DFT results

- monoclinic Li2SnSe3 [Cc, No. 9]: DD-r2SCANH with spin-orbit coupling calculated VBM–CBM gap 2.69 eV
- triclinic NiFeOF3 [P-1, No. 2]: r2SCAN+rVV10 magnetic moment 0.50 μ_B/atom
- hexagonal CsV3Sb4As [P6/mmm, No. 191]: r2SCAN meta-GGA magnetic moment 0.00 μ_B/atom
- Li2LuScO4 [P21/m]: r2SCAN meta-GGA calculated VBM–CBM gap 4.53 eV
- orthorhombic HSi3O5F [Ama2, No. 40]: r2SCAN meta-GGA magnetic moment 0.00 μ_B/atom
- BrCl [P-1]: r2SCAN+rVV10 heat of formation -0.05 eV atom⁻¹
- trigonal elemental selenium [P3121, No. 152]: HSE06 hybrid DFT calculated minimum direct band gap 1.81 eV; vs lab value: smallest direct gap = 1.95 eV (at an unstated temperature)
- Na2BaTiO4 [I-42m]: r2SCAN meta-GGA cell volume per atom 15.2 Å3/atom